First-principles data

* RbAu2PSe4 [I222]: DFT-r2SCAN formation energy from the elements -0.4 eV atom⁻¹
* Sr2TlInBrCl5 [P1]: DFT-PBEsol shear modulus (VRH average) 5.79 GPa, Hill Young's modulus EH 15.81 GPa, highest zone-center phonon frequency of the computed cell 223.0 cm^-1, alloy formation enthalpy from the R3 parent compounds Sr2TlInBr6 and Sr2TlInCl6 0.621 meV per atom, νH 0.366, isotropic aggregate VP 2.710 km/s
* Rb2SeI4 [I4/mmm]: DFT-HSE06 me* 0.54 m_0
* HgScAu2Si2 [P-6m2], +4.5% biaxial strain in the (0001) plane: DFT-r2SCAN mean density of states in a window of roughly ±0.2 eV centred on EF 0.292 states/eV per atom, elastic strain energy 37.96 meV per atom, mean in-plane stress (negative in compression) 6.525 GPa
* ordered KSe0.75S0.25 [P3m1]: AM05 V/N 34 A^3/atom
* HfPdCu4 [F-43m]: DFT-HSE06 calculated band-gap energy 0.0 eV
* ordered Hf0.5Ti0.5N [Pmma]: PET-OMAD-S (machine-learned potential) bulk elastic modulus 250 GPa
* CsMgAgSe2 [Cmme]: vdW-DF-cx formation energy from the elements -1.0 eV atom⁻¹
* FeNi5 [Cmmm]: DFT-PBEsol V/N 11 A^3/atom
* YInS2 [P63/mmc]: MACE-MPA-0 (machine-learned potential) bulk elastic modulus 33 GPa
* Fr2MoOBr5 [I4mm]: HLE17 magnetization M 0.1 μ_B/atom
* Ca2HgI4 [R-3m]: DFT-HSE06 calculated band-gap energy 4.0 eV
* C54 RuAl2, -2% biaxial strain in the (001) plane: DFT-r2SCAN minimum optical phonon frequency ω_min at the Γ point (imaginary modes negative) 137.5 cm^-1
* Rh5Pt [Cmmm]: DFT-HSE06 formation energy from the elements 0.0 eV atom⁻¹
* Ni2AuIn [P4/mmm]: PBEsol+DMFT maximum long-time d-shell magnetic moment in the paramagnetic phase 0.096 Bohr magnetons, highest instantaneous on-site magnetic moment of the d electrons 0.976 Bohr magnetons, quasi-particle mass in units of the bare band mass 1.479
* B3PAsSb [P3m1], at 8 GPa: DFT-r2SCAN (remark: without LO-TO splitting) highest Γ-point phonon frequency 831 cm^-1
* YCo3B2 [P6/mmm], on the lattice of ScCo3B2: DFT-r2SCAN calculated band-gap energy 0.0 eV; vs expt.: unstrained YCo3B2 (P6/mmm): band gap = 0 eV (a metal, no gap)
* V2PtGa [P4/mmm]: DFT-PBEsol V/N 14 A^3/atom
* GaPS2TeSe [P1]: PET-OMAD-S (machine-learned potential) formation energy from the elements -0.3 eV atom⁻¹
* Sn2STeSe2 [Cm]: RPA@r2SCAN formation energy from the elements -0.3 eV atom⁻¹
* Ta2AgF12 [P-1]: r2SCAN+D3(BJ) mean density of states in a window of roughly ±0.4 eV centred on EF 0.195 states/eV per atom
* K2ScSbTe3S [Pm]: DFT-PBEsol isotropic aggregate VP 3.612 km/s, polycrystalline shear wave velocity 2.078 km/s, Debye temperature from elastic constants 218.9 K
* In4Al2AsBi5 [P3m1], on the lattice of In4Al2AsSb5: DFT-PBEsol (remark: without LO-TO splitting) highest Γ-point phonon frequency 299 cm^-1
* AcLu3O4Se2 [Cm]: DFT-PBEsol V/N 18 A^3/atom
* BaNb2O6 [C2/m]: DFT-r2SCAN V/N 16 A^3/atom; vs expt.: BaNb2O6 (P21/c): volume = 13.86 Å³/atom (diffraction)
* Au2AgGa2 [P-3m1]: LDA (VWN) mean density of states in a window of roughly ±0.2 eV centred on EF 0.291 states/eV per atom
* Ag2SnF6 [P-31m], on the lattice of Na2SnF6: r2SCAN+D3(BJ)-ATM (remark: without LO-TO splitting) highest Γ-point phonon frequency 639 cm^-1
* LaY2CuO6 [Pm]: MS-PBEl (remark: doubtful: the cell and its end members may not have kept one structure) alloy formation enthalpy from the P2/m parent compounds La3CuO6 and Y3CuO6 24.50 meV per atom
* In3GaB2As6 [P3m1]: PET-OMat-S+D3(BJ) (machine-learned potential) minimum optical phonon frequency ω_min at the Γ point (imaginary modes negative) 23.36 cm^-1
* chalcopyrite magnesium silicon arsenide [I-42d]: DFT-r2SCAN shear modulus (VRH average) 32.60 GPa, Hill Young's modulus EH 84.04 GPa, c11 106.7 GPa, c12 46.18 GPa, c13 54.59 GPa, c33 77.59 GPa
* ScMoSnN [P-3m1]: r2SCAN+SOC mean density of states in a window of roughly ±0.2 eV centred on EF 0.539 states/eV per atom
* AlIn3O4F4 [P3m1]: DFT-r2SCAN polycrystalline shear wave velocity 2.717 km/s, Debye temperature from elastic constants 375.8 K